{"compound": "CsCl-type PdIn", "method": "SevenNet-l3i5 (machine-learned potential)", "bulk modulus B_0 [GPa]": 115}
{"compound": "zinc telluride", "measured": "bulk modulus = 51 GPa (zincblende)", "method": "PBEsol+D3(BJ)", "bulk modulus B_0 [GPa]": 56}
{"compound": "PbSi7C8", "space_group": "P3m1, trigonal", "method": "DFT-LDA", "bulk modulus B_0 [GPa]": 206}
{"compound": "bcc iron", "measured": "bulk modulus = 170 GPa (isothermal)", "method": "GGA-PBE", "bulk modulus B_0 [GPa]": 183}
{"compound": "rock-salt BaTe", "space_group": "Fm-3m", "measured": "bulk modulus = 29.4 GPa", "method": "GGA-PBE", "bulk modulus B_0 [GPa]": 29}
{"compound": "rhombohedral BaTiO3", "space_group": "R3m", "measured": "bulk modulus = 124 GPa (rhombohedral perovskite, 175 K, high-pressure neutron powder diffraction)", "method": "rigid-ion Morse (force field)", "remark": "doubtful", "bulk modulus B_0 [GPa]": 163}
{"compound": "CoMg2", "space_group": "P-3m1, trigonal", "method": "EAM (force field)", "bulk modulus B_0 [GPa]": 62}
{"compound": "SrCaAsBr", "space_group": "Pmm2, orthorhombic", "system": "same cell size and shape as SrCaAsI", "method": "PET-OMat-S (machine-learned potential)", "bulk modulus B_0 [GPa]": 13}
{"compound": "Ta8Nb2B5", "space_group": "C2/m", "method": "SevenNet-0 (machine-learned potential)", "bulk modulus B_0 [GPa]": 168}
{"compound": "CaAuAs", "space_group": "P6_3/mmc, hexagonal", "method": "GGA-PBEsol", "bulk modulus B_0 [GPa]": 69}
{"compound": "YSc4N5", "space_group": "I4/m, tetragonal", "method": "GGA-PBEsol", "bulk modulus B_0 [GPa]": 200}
{"compound": "ordered NaCl0.5Br0.5", "space_group": "R-3m, rhombohedral", "method": "DFT-LDA", "bulk modulus B_0 [GPa]": 29}